Calculated properties

Li3RuO3 (P1) by r²SCAN -> formation energy from the elements -1.64 eV per atom
tetragonal Ir5Cd2ZnB2 (No. 127) by PBE -> formation energy from the elements -0.12 eV per atom
tetragonal Hf2Rh (No. 140) by PBE -> formation energy from the elements -0.56 eV per atom [measured: Hf2Rh (Fd-3m): formation enthalpy -201 kJ/mol (give or take 0.016)]
tetragonal SrOs2As2 (No. 139) by r²SCAN -> formation energy from the elements -0.41 eV per atom
orthorhombic MoPO4 (No. 63) by r2SCAN+U -> formation energy from the elements -2.34 eV per atom
Mn2VReO6 (P21/c) by r²SCAN -> formation energy from the elements -2.01 eV per atom
monoclinic CeZrTaO6 (No. 8) by PBE -> formation energy from the elements -3.22 eV per atom
hexagonal CrMnP (No. 189) by r²SCAN -> formation energy from the elements -0.49 eV per atom
monoclinic AgFeF5 (No. 15) by r2SCAN+rVV10 -> formation energy from the elements -2.07 eV per atom
triclinic LiNiFeV2O8 (No. 1) by r2SCAN+U -> formation energy from the elements -2.09 eV per atom
orthorhombic LiNiVO4 (No. 74) by r2SCAN+U -> formation energy from the elements -2.13 eV per atom
Co2O(PO4) (I41/amd) by r2SCAN+U -> formation energy from the elements -1.80 eV per atom
filled skutterudite NdFe4P12 by r²SCAN -> formation energy from the elements -0.54 eV per atom
tetragonal RaWO4 (No. 88) by r²SCAN -> formation energy from the elements -2.83 eV per atom
orthorhombic NO3Br (No. 62) by r2SCAN+rVV10 -> formation energy from the elements -0.10 eV per atom
hexagonal Pb3Th2Si3O13 (No. 173) by r²SCAN -> formation energy from the elements -2.81 eV per atom